Crystal  Space group  System  Functional  Remark  Result  lab value
CdMgPI  P3m1, trigonal  point defect P_I (q = 0), biaxial ε∥ = -1%, (0001) plane in the ordered lattice's basis, cell size 36 atoms  r²SCAN  doubtful: the moment doesn't fit the electron count, so bands are partly filled on this k-mesh  total magnetic moment per cell 1 μ_B; largest atomic spin magnetic moment 0.075 μ_B  -
Co3Ni4Cu3  P3m1  -  r²SCAN  doubtful: it includes the strain energy of another functional's geometry  heat of formation 0.0 eV per atom  -
V2NbWO8  Pmmm, orthorhombic  -  PBE  -  volume per atom 11 Å^3/atom  -
NbVO4  P-421m, tetragonal  point defect H_i (q = 0), 24 atoms per supercell  PBEsol  -  displacement d_max of the most displaced host atom 0.290 angstrom  -
Janus SnSSe  P3m1, trigonal  -  LDA  -  theoretical smallest valence-to-conduction band gap at the same k-point 1.105 eV  -
ordered Hf0.5Ti0.5O2(010)  Pc, monoclinic  10.5 Å slab  optB88-vdW  doubtful: it includes the strain energy of another functional's geometry  γ_surf 1.0 J/m^2  -
6H-PbI2  P3m1  -  LDA (VWN)  -  theoretical bandgap energy 2.0 eV  PbI2 (hexagonal, P-3m1): band gap = 2.32 eV (298 K)
D019 Rh3Mo(0001)  P63/mmc, hexagonal  8.7 Å slab  PBEsol  doubtful: it includes the strain energy of another functional's geometry  γ_surf 2.7 J/m^2  -
Ta2NbVO10  Pm  -  PBE  -  calculated density 4.634 g cm⁻³; average nearest-neighbor distance ⟨dNN⟩ 1.826 angstrom; unit cell dimension a 5.657 angstrom; lattice parameter b 3.538 angstrom; c 11.92 angstrom; lattice parameter β (conventional cell) 91.17 deg  -
RbBH4  -  (001) slab, thickness t ≈ 10 Å (ordered-cell indices), F substitution at the outermost H sites  HSE06  -  theoretical bandgap energy 6.7 eV  -
CdZnSeTe  R3m  -  HSEsol  -  theoretical widest gap in the density of states around EF 1.557 eV; theoretical highest occupied to lowest unoccupied eigenvalue gap 1.557 eV  -
Ti2CN(110)  P4/mmm, tetragonal  10.6 Å slab  PBE  -  DOS within ~0.2 eV of EF 0.306 states/eV per atom  -
ordered Si0.5Ge0.375Sn0.125  P3m1, trigonal  point defect As_Sn, 1 out of 4  PBEsol  -  unit cell dimension a 3.966 angstrom; c 13.15 angstrom; mean dopant–neighbour distance over the 4 closest atoms 2.496 angstrom; relative change in mean atomic volume -0.996 %  -
CdIn  Cmmm  (010) surface, 11.8 Å film  PBEsol  doubtful: it includes the strain energy of another functional's geometry  γ_surf 0.6 J/m^2  -
ordered AlP0.75As0.25(010)  Cm, monoclinic  7.9 Å slab  r²SCAN  -  CBM depth below vacuum 4.2 eV  -
TaVSe4  P-6m2, hexagonal  point defect Va_Se (q = 0) (next to 3 Ta), 24 atoms per supercell  PBE+D3(BJ)  -  mean outward relaxation of the nearest neighbours around the defect 0.195 angstrom; displacement d_max of the most displaced host atom 0.366 angstrom  -
VTiO4(100)  Cmmm, orthorhombic  9.7 Å slab  PBE  -  magnetic moment per atom 0.2 Bohr magnetons per atom  -
SnGeBi4Se4Te4  -  sheet  LDA  doubtful  ionization potential 5.1 eV  -
BP  -  (10-10) slab, thickness ~8 Å, In replacing the outermost B atoms  PBEsol  -  theoretical bandgap energy 0.0 eV  -
wurtzite AlSb(11-20)  P63mc, hexagonal  8.7 Å slab  PET-OMat-S (machine-learned potential)  -  γ_surf 0.5 J/m^2  -
Na3Ag2Cl5  R-3m  (11-20) surface, 4.0 Å film  PBE  -  γ_surf 0.1 J/m^2  -
Sc3AlN4  R-3m  (11-20) surface, 4.7 Å film  PBEsol  -  WF 3.4 eV  -
Ti2ZrN3  I4/mmm, tetragonal  point defect Nb_Ti, 1 out of 10  LDA  doubtful: it includes the strain energy of another functional's geometry  ΔE_sub 1.4 eV  -
ordered AlP0.4As0.6  Imm2, orthorhombic  -  PET-OMat-S (machine-learned potential)  -  volume per atom 22 Å^3/atom  -
Pt3TeSe5  P31m, trigonal  point defect Ag_Pt, 1 out of 9  r²SCAN  -  DOS within ~0.4 eV of EF 0.298 states/eV per atom  -
PdNiGe2  Pmn21  -  r²SCAN  -  DOS within ~0.2 eV of EF 0.245 states/eV per atom  -
Mg3HgTe4  P-43m  -  PET-OMat-S (machine-learned potential)  -  heat of formation -0.7 eV per atom  -
V2Ti2GeSi7  C2, monoclinic  -  PBE  -  heat of formation -0.5 eV per atom  -
Ga2In3As4Sb  Imm2, orthorhombic  -  MACE-MPA-0 (machine-learned potential)  -  lowest optical-branch frequency at the BZ center (negative for an imaginary mode) 42.63 cm-1  -
GeBi2S2Te2  R3m, rhombohedral  two-dimensional structure, 2L  rVV10  -  average nearest-neighbor distance ⟨dNN⟩ 2.890 angstrom; out-of-plane distance between the outermost atoms 24.61 angstrom; average layer-to-layer distance 13.58 angstrom  -
rock salt ZnO(001)  -  4.3 Å slab  HSE06@PBE  -  ionization potential 6.6 eV  ZnO (P63mc): ionisation energy = 7.4 eV
VSe2  P-3m1, trigonal  two-dimensional structure, 2L  PBE+D3(BJ)  not the ground state  WF 5.0 eV  VSe2 (P-3m1): work function = 5 eV (film, 1 layer, 300 K, synchrotron photoemission)